hexagonal TaVCo₆ in P6̄m2, No. 187 by rSCAN → calculated band gap 0.00 eV
trigonal ordered Hf₀.₅Zr₀.₅S₂ in P3̄m1, No. 164, on the lattice of HfTiS4 by PET-OMat-S+D3(BJ) (machine-learned potential) → shear modulus (Hill average) 37.35 GPa, Young's modulus (Hill average) 93.01 GPa, elastic constant C11 156.1 GPa, elastic constant C12 40.53 GPa, elastic constant C13 20.69 GPa, elastic constant C33 93.83 GPa
orthorhombic MnFe₂NiB₂ in Fmm2, No. 42, +3.6% shear strain between [100] and [010] by DFT-r2SCAN → density of states within about 0.2 eV of the Fermi level 0.550 states/eV per atom, spin polarisation near the Fermi level -10.75 %, largest spin moment on one atom 2.555 μB
MgZnGeO4 in Imma, +1% uniaxial strain along [100] by rigid-ion Morse (force field) → energy relative to the unstrained cell 0.851 meV/atom, uniaxial stress, positive in tension 2.620 GPa
tetragonal TaAs (tantalum arsenide) in I4₁md, No. 109 by DFT-PBEsol → lattice constant a 3.432 Å, lattice constant c 11.60 Å, density 12.44 g/cm³, mean distance to the nearest neighbour 2.597 Å, shortest distance from Ta to another atom 2.597 Å; vs measured: a = 3.437, c = 11.656 Å (NbAs type)
GaAlSb2 in Cm, -0.8% uniaxial strain along [001] by DFT (LDA) (remark: doubtful: the gap is so narrow that the bands may be inverted) → hole mass (harmonic mean over directions) 0.123 m_e
monoclinic InAlO₃ in Cm, No. 8 by MACE-MPA-0 (machine-learned potential) (remark: without LO-TO splitting) → top optical phonon 690 cm-1
orthorhombic SiO₂ (silicon dioxide) in C222₁, No. 20, +3% uniaxial strain along [001] by DFT-PBEsol → volume 15.7 Å³/atom; vs measured: unstrained SiO2 (C2221): volume = 15.08 Å³/atom (diffraction)
monoclinic ordered In₀.₅Ga₀.₅P₀.₅As₀.₅ in C2, No. 5, C2 order by MACE-MPA-0 (machine-learned potential) → energy relative to the I212121 order 2.016 meV/atom
Fe2IrNi5 in I4/mmm, at 4 GPa by DFT-PBE → spin polarisation near the Fermi level -36.75 %, largest spin moment on one atom 2.918 μB
orthorhombic PtCuAsS₂ in Cmc2₁, No. 36, +1.2% uniaxial strain along [010] by DFT-r2SCAN → lattice constant a 3.745 Å, lattice constant b 16.02 Å, lattice constant c 5.862 Å, density 7.511 g/cm³, mean distance to the nearest neighbour 2.294 Å, shortest distance from As to its first shell of neighbours 2.279 Å; vs measured: PtCuAsS2 (Cmc21): a = 3.756, b = 15.876, c = 5.852 Å (diffraction, on the paper's own axes); unstrained PtCuAsS2 (daomanite, Ama2): density = 7.57 g/cm³
BeBr2 in Ibam, -2.4% uniaxial strain along [001] by DFT (LDA) → energy relative to the unstrained cell 2.499 meV/atom, uniaxial stress, positive in tension -1.242 GPa